Computed values

Task: estimate the vdW-DF2 result for Pd2ScY in Immm.
Answer: V/N 21.3 Å3/atom

Task: estimate the r2SCAN+rVV10 result for a neutral Pt vacancy (V_{Pt}) (site 1 of 2) in Pt2SnTiS8 in P3m1 (36-atom cell) (remark: doubtful: the moment doesn't fit the electron count, so bands are partly filled on this k-mesh).
Answer: total spin moment per cell 2.75 μB and maximum atom-resolved spin moment 0.460 μB

Task: estimate the MVS result for NpS in Fm-3m.
Answer: DOS within ~0.2 eV of E_F 1.181 states/eV per atom, ⟨v_F⟩ 2.484 10⁵ m/s, spin polarisation in the vicinity of the Fermi level 55.23 % and maximum atom-resolved spin moment 3.406 μB
In the lab, NpS (Fm-3m) shows an ordered moment of 0.7 μB (for Np).

Q: What does PBEsol give for InScFr2Cl6 in Fm-3m?
A: The calculated E_g is 2.46 eV.

Task: estimate the HSE06 result for the (11-20) facet of ordered Cd0.8Hg0.2S0.8Se0.2 in R3m (4.2 Å film).
Answer: calculated smallest direct gap 2.738 eV

Q: What does LDA give for the (110) surface of TiMnRuSn in F-43m (8.7 Å film) (remark: doubtful: it includes the strain energy of another functional's geometry)?
A: The specific surface energy is 2.10 J/m2.

Q: What does PBEsol give for Mg4Ca3 in P63/m?
A: The formation enthalpy is -0.03 eV/atom.

Q: What does OFR2 give for Zn2IrSr in R-3m?
A: The DOS within ~0.2 eV of E_F is 0.565 states/eV per atom and the ⟨v_F⟩ is 4.248 10⁵ m/s.

Task: estimate the PET-OMat-S (machine-learned potential) result for the (11-20) surface of Cu3Al4 in R-3m (4.2 Å film).
Answer: specific surface energy 1.24 J/m2

Task: estimate the r²SCAN result for the (110) facet of TaHfVC3 in I4mm (4.4 Å film).
Answer: work function Φ 3.28 eV

Q: What does PBEsol give for the (100) facet of BiPd3 in Pmma (16.4 Å film)?
A: The specific surface energy is 1.07 J/m2.

Task: estimate the HSE06 result for the (110) facet of GaFeV in I4mm (18.1 Å film) (remark: doubtful: it includes the strain energy of another functional's geometry).
Answer: specific surface energy 1.94 J/m2

Task: estimate the SCAN result for the (11-20) surface of SrCoO6At in P312 (5.2 Å film).
Answer: calculated smallest direct gap 0.687 eV

Q: What does HSE06 give for Sr2AsPF2 in Pm?
A: The V/N is 20.1 Å3/atom.

Task: estimate the BEEF-vdW result for I substituting for S in Cd5STe4 in I-4m2 (1 in 5).
Answer: calculated width of the largest electronic gap close to E_F 0.624 eV and calculated E_gap (HOMO-LUMO) 0.000 eV

Q: What does HSE06 give for the (111) facet of L12 Pt3Zr (6.9 Å film) (remark: doubtful: it includes the strain energy of another functional's geometry)?
A: The specific surface energy is 2.02 J/m2.

Q: What does r2SCAN+SOC give for Sc at the Zr position (Sc_{Zr}) in NbZrHf2N4 in R-3m (1 in 4) (remark: doubtful)?
A: The DOS within ~0.4 eV of E_F is 0.341 states/eV per atom.

Task: estimate the PET-OMat-S (machine-learned potential) result for the (11-20) facet of RhLa2 in R-3m (10.6 Å film).
Answer: specific surface energy 0.77 J/m2

Q: What does PBEsol give for the (010) surface of Ta2Au in Fmmm (10.6 Å film)?
A: The work function Φ is 4.59 eV.

Task: estimate the r2SCAN+rVV10 result for I at the Te position (I_{Te}) (next to 3 Sb) in GeSb2Se2Te2 in Cm (1 in 12).
Answer: substitutional energy 0.24 eV

Task: estimate the PBEsol result for P at the O position (P_{O}) (site 2 of 2) in GeO2 in I-4 (1 in 24).
Answer: substitutional energy 4.10 eV

Q: What does HSE06 give for the (001) facet of IrAsTe in P213 (12.3 Å film)?
A: The mean nearest-neighbour distance is 2.487 Å, the film thickness measured between the outermost atomic centers is 10.83 Å and the min. internuclear distance is 2.383 Å.

Task: estimate the rVV10 result for a neutral H interstitial in MoSTe in P3m1 (36-atom cell).
Answer: calculated E_gap (HOMO-LUMO) 0.000 eV

Q: What does SOGGA give for ordered Zr2AuZn0.5Hg0.5 in Cmmm?
A: The calculated E_g is 0.00 eV.